{"formula": "ZrTaSe2Te2", "sg": "P3m1", "xc": "HSE", "computed energy band gap [eV]": 0.00}
{"formula": "rhodium diarsenide", "sg": "P2_1/c", "measured": "optical gap 1.15 eV (powder, 298 K, diffuse reflectance)", "xc": "GW (G0W0 from HSE06)", "computed energy band gap [eV]": 1.05}
{"formula": "AgAlO2", "sg": "P63/mmc", "case": "+2% biaxial strain in the (0001) plane", "measured": "AgAlO2 (Pna21): optical gap 2.95 eV (at an unstated temperature, on a powder)", "xc": "HSE", "computed energy band gap [eV]": 2.90}
{"formula": "Ta2WReP4 (tantalum tungsten rhenium phosphide)", "sg": "P-6m2", "xc": "HSE", "computed energy band gap [eV]": 0.00}
{"formula": "Rb4SeTe", "sg": "R-3m", "case": "-3.6% biaxial strain in the (11-20) plane", "xc": "DD-RSH-CAM", "computed energy band gap [eV]": 3.79}
{"formula": "V2Pd8NiRu", "sg": "C2/m", "case": "+2.4% uniaxial strain along [010]", "xc": "HSE", "computed energy band gap [eV]": 0.00}
{"formula": "ordered Ge0.25Si0.75O2", "sg": "Cmmm", "xc": "rVV10", "computed energy band gap [eV]": 3.23}
{"formula": "ScRh2Ge2 (scandium rhodium germanide)", "sg": "I4/mmm", "xc": "GGA-PBEsol", "computed energy band gap [eV]": 0.00}
{"formula": "CsLaTe2", "sg": "R3m", "xc": "HSE", "computed energy band gap [eV]": 2.36}
{"formula": "intermetallic NbAuAl2", "sg": "P4/mmm", "case": "(100) plane strained biaxially by -1%", "xc": "HSE", "computed energy band gap [eV]": 0.00}
{"formula": "Ga5PAsSb3", "sg": "R3m", "case": "+0.5% uniaxial strain parallel to [11-20]", "xc": "N12", "computed energy band gap [eV]": 0.00}
{"formula": "Cd3BeS3Te", "sg": "R3m", "xc": "GW (G0W0 from r²SCAN)", "computed energy band gap [eV]": 2.26}